DFT results

Formula; Space group; System; Theory; Remark; Highest phonon wavenumber at q = 0 (without LO–TO splitting) [1/cm]; lab value
ε-FeSi; P213, no. 198; -; PET-OMAD-S (machine-learned potential); without LO-TO splitting; 467; highest zone-centre phonon 436 cm⁻¹ (cubic B20, Raman scattering)
GaS; -; two-dimensional structure, strained +2.4% along both in-plane axes; WC; without LO-TO splitting; 349; -
cubic Ni2Co21B6; Fm-3m, no. 225; -; MACE-MPA-0 (machine-learned potential); without LO-TO splitting; 571; -
rhombohedral ordered Sc0.5In0.5N; R-3m, no. 166; +0.5% (0001) biaxial strain; PBE; without LO-TO splitting; 588; -